orthorhombic Rb2LiVO4 (space group Fddd) / r2SCAN / formation energy: -2.36 eV atom⁻¹
orthorhombic cobalt(IV) fluoride (space group Cccm) / r2SCAN+U / volume: 14.1 Å³/atom
tetragonal Zr2NiRh5B (space group I4mm) / r2SCAN / volume: 14.0 Å³/atom
Sc2CuAl3 (space group P63/mmc) / r2SCAN / volume: 17.0 Å³/atom
cubic CeNiPd6 (space group Fm-3m) / r2SCAN / site magnetic moment (max.): 1.11 Bohr magnetons / magnetic polarization J: 0.00 T / Fermi-level spin polarization magnitude: 0.0 % / magnetic energy difference ΔE = E_other − EFM (lowest-energy other order): -79 meV per magnetic atom
tetragonal Pb2FeOsO6 (space group I4/m) / r2SCAN+U / ρ: 10.10 g/cm³
rhombohedral NiAlO3 (space group R3) / r2SCAN+rVV10 / net magnetic moment μ: 0.20 Bohr magnetons per atom
monoclinic WTc3N3Cl9 (space group Cm) / r2SCAN+U+rVV10 / ρ: 4.24 g/cm³ / formation energy ΔEcp relative to the most competing phases: 58 meV per atom
RbI (space group F-43m) / r2SCAN / volume: 71.3 Å³/atom; vs measured: RbI (Fm-3m): volume 49.21 Å³/atom (diffraction)
La3SbSe3 (space group P213) / HSEsol / net magnetic moment μ: 0.00 Bohr magnetons per atom
Ag2ReCl6 (space group I4/m) / r2SCAN+rVV10 / site magnetic moment (max.): 1.74 Bohr magnetons / magnetic polarization J: 0.00 T / magnetic energy difference ΔE = E_other − EFM (lowest-energy other order): -16.1 meV per magnetic atom
orthorhombic Mg2(BO3)F (space group Pna2_1) / r2SCAN+U / computed bandgap: 6.24 eV